Simulation summary

Compound; Symmetry; System; Method; Result; expt.
AlCdGdO6Ti; No. 2; -; r2SCAN+U; volume 11 Å³/atom; -
B3Ir6Sc2; No. 166; -; DFT (PBE); energy of formation -0.5 eV/atom; -
Li2P2S6; No. 58; -; r2SCAN meta-GGA; "density 2.06 g/cm³; energy above competing phases 37 meV/atom; cohesive energy 3.42 eV/atom"; -
MnSc3Si6; No. 63; -; DFT (PBE); volume 16 Å³/atom; -
BaMn2P2; No. 139; -; r2SCAN meta-GGA; "density 4.82 g/cm³; energy above competing phases -225 meV/atom; cohesive energy 4.10 eV/atom"; -
Ni5Sc; No. 191; -; DFT (PBE); "density 7.26 g/cm³; energy above competing phases 7 meV/atom; cohesive energy 4.94 eV/atom; states at Fermi level 0.87 per eV per atom"; -
SbSBr; Pnma; -; DFT (PBE); "density 4.17 g/cm³; energy above competing phases -21 meV/atom; cohesive energy 2.83 eV/atom"; density 4.94 g/cm³ (298 K, X-ray)
MnP-type CoP; -; no spin; r2SCAN meta-GGA; volume 11 Å³/atom; CoP (Pnma): volume 11.66 Å³/atom (diffraction)